Simulation summary

formula; symmetry; system; method; result; experimental value
LiCuPbN2; P-4m2; at 8 GPa; DFT (PBEsol); "a-axis length 3.675 Å; c-axis lattice parameter 4.424 Å; ρ 8.495 g/cc; average nearest-neighbor distance 2.131 Å; minimum distance from Li to its nearest neighbors 2.212 Å; longest center-to-vertex distance in the Li coordination polyhedron 2.225 Å"; -
CdBiO2Cl; P2_1/m; -1% [001] uniaxial strain; PBE+D3(BJ); "a-axis length 6.109 Å; b-axis lattice constant 4.217 Å; c-axis lattice parameter 7.529 Å; ρ 6.773 g/cc; average nearest-neighbor distance 2.255 Å; minimum distance from Cl to its nearest neighbors 2.534 Å"; CdBiO2Cl (P21/m): a = 7.588, b = 4.14, c = 6.059 Å (293 K, powder X-ray diffraction, on the paper's own axes)
Rb2Cu2Cl3Br3; Cm; +2% [100] uniaxial strain; DFT (PBEsol); "a-axis length 12.39 Å; b-axis lattice constant 6.835 Å; c-axis lattice parameter 6.125 Å; ρ 4.125 g/cc; average nearest-neighbor distance 2.573 Å; minimum distance from Cl to its nearest neighbors 2.311 Å"; -
WMoO6; -; sheet; DFT (PBEsol); "a-axis length 3.735 Å; b-axis lattice constant 3.758 Å; average nearest-neighbor distance 1.801 Å; separation of the outermost nuclei along the surface normal 6.350 Å"; -
Hf4ZnSn; C2/m; (001) plane strained biaxially by -1.5%; DFT (PBEsol); "a-axis length 10.47 Å; b-axis lattice constant 3.591 Å; c-axis lattice parameter 6.698 Å; ρ 12.45 g/cc; average nearest-neighbor distance 2.896 Å; minimum distance from Sn to its nearest neighbors 2.985 Å"; -
HfTaNbN3; P3m1; -; DFT (PBEsol); "a-axis length 3.124 Å; c-axis lattice parameter 7.641 Å; ρ 12.72 g/cc; average nearest-neighbor distance 2.196 Å"; -
TaMoS4; -; sheet; DFT (PBEsol); "a-axis length 3.232 Å; b-axis lattice constant 5.607 Å; average nearest-neighbor distance 2.414 Å; separation of the outermost nuclei along the surface normal 3.113 Å"; -
ordered Ge0.125Si0.875; Amm2; -; DFT (PBEsol); "a-axis length 3.872 Å; b-axis lattice constant 7.734 Å; c-axis lattice parameter 10.92 Å; ρ 2.734 g/cc; average nearest-neighbor distance 2.359 Å; minimum distance from Ge to its nearest neighbors 2.388 Å"; -
NiIn2S4 thiospinel; -; -2.25% [111] uniaxial strain; DFT (PBEsol); "a-axis length 10.34 Å; ρ 5.006 g/cc; average nearest-neighbor distance 2.315 Å; minimum distance from S to its nearest neighbors 2.189 Å; longest center-to-vertex distance in the S coordination polyhedron 2.206 Å; average strain perpendicular to the loading direction 0.715 %"; unstrained NiIn2S4 (spinel, Fd-3m): a = 10.464 Å, density = 4.794 g/cm³ (X-ray density)
ScIn3O6; R3; -2% [0001] uniaxial strain; DFT (PBEsol); "a-axis length 5.493 Å; c-axis lattice parameter 14.22 Å; ρ 6.510 g/cc; average nearest-neighbor distance 2.101 Å; minimum distance from In to its nearest neighbors 2.124 Å; longest center-to-vertex distance in the In coordination polyhedron 2.269 Å"; -
PbZrO3; Amm2; -1% uniaxial strain along [010]; DFT (r2SCAN); "a-axis length 4.149 Å; b-axis lattice constant 5.837 Å; c-axis lattice parameter 6.046 Å; ρ 7.858 g/cc; average nearest-neighbor distance 2.101 Å; minimum distance from Pb to its nearest neighbors 2.360 Å"; "PbZrO3 (Amm2): a = 4.134, b = 5.89, c = 5.897 Å (diffraction, on the paper's own axes); unstrained PbZrO3 (Pbam): density = 8.3 g/cm³"
monoclinic WO3; P21/c; -; DFT (PBEsol); "a-axis length 7.619 Å; b-axis lattice constant 7.501 Å; c-axis lattice parameter 7.699 Å; ρ 7.000 g/cc; average nearest-neighbor distance 1.809 Å; lattice angle β of the conventional cell 90.36 degrees"; a = 7.297, b = 7.528, c = 7.68 Å (monoclinic, powder, P21/n setting, XRD Rietveld refinement, on the paper's own axes), density = 7.16 g/cm³ (crystalline, approximate)
Ni3Fe; I4/mmm; -; DFT (PBE); "a-axis length 3.541 Å; c-axis lattice parameter 7.079 Å; ρ 8.679 g/cc; average nearest-neighbor distance 2.503 Å; minimum distance from Fe to its nearest neighbors 2.503 Å; longest center-to-vertex distance in the Fe coordination polyhedron 2.504 Å"; -
Li3Ni4NbO8; C2/m; -; PBE+U; "a-axis length 10.27 Å; b-axis lattice constant 6.040 Å; c-axis lattice parameter 6.035 Å; lattice angle β of the conventional cell 125.8 degrees"; -
ordered Sn0.5Ge0.5Se2; I-4; (001) plane strained biaxially by +1.5%; DFT (PBE); "a-axis length 6.284 Å; c-axis lattice parameter 9.870 Å; ρ 4.322 g/cc; average nearest-neighbor distance 2.427 Å; minimum distance from Sn to its nearest neighbors 2.588 Å; longest center-to-vertex distance in the Sn coordination polyhedron 2.588 Å"; -
ReRhPdSn; F-43m; under an applied pressure of 15 GPa; DFT (PBEsol); "a-axis length 6.188 Å; ρ 14.42 g/cc; average nearest-neighbor distance 2.679 Å; mean bond length between the Re site and its 8 nearest neighbours 2.679 Å"; -